compound & symmetry & case & method & remark & result & measured \\
\hline
Mn6InGaC2 & P4/mmm & - & TPSS & - & computed electronic band gap 0.0 eV & - \\
AlCdGaS4 & No. 82 & (110) in-plane biaxial strain of -3%, no out-of-plane cell relaxation & DFT (PBEsol) & - & mean distance to the closest neighbouring atom 2.289 Å & - \\
S6Sn2Zr & - & two-dimensional (2D) nanosheet & LAK & - & electron affinity 5.6 eV & - \\
CoFeNi & No. 44 & (001) in-plane biaxial strain of +3%, no out-of-plane cell relaxation & DFT-LDA & - & magnetic moment per atom 1.6 μB/atom & unstrained Fe0.3333Co0.3333Ni0.3333 (alloy, Fm-3m): saturation moment per atom 1.7 μB (5 K, SQUID magnetometry) \\
CdPbTe2 & No. 123 & 4 GPa & DFT (PBE) & - & computed electronic band gap 0.0 eV & - \\
In2PN & P3m1 & at 1 GPa & DFT (PBE) & - & cell volume per atom 21 Å^3/atom & - \\
ordered In0.25Ga0.75Te & No. 156 & uniaxially strained by +0.5% along [1-100] & SevenNet-l3i5+D3(BJ) (machine-learned potential) & - & cell volume per atom 31 Å^3/atom & - \\
HfSi5C5Sn & P3m1 & - & DFT (PBE) & doubtful & DOS within ~0.4 eV of E_F 0.194 states/eV per atom & - \\
AgRu & No. 123 & - & DFT (PBE) & - & formation energy 0.7 eV atom⁻¹ & - \\
BiIn3O6 & No. 146 & +1.2% (11-20) biaxial strain & DFT (PBE) & - & strain energy 2.037 meV per atom; mean in-plane stress σ_∥ (positive = tensile) 2.108 GPa & - \\
Cd4S5TeZn2 & No. 156 & 2 GPa & PBE0+D4 & - & computed electronic band gap 1.8 eV & - \\
PdSi3Ti2V2 & No. 47 & - & PET-OMat-S (machine-learned potential) & - & B_0 156 GPa & - \\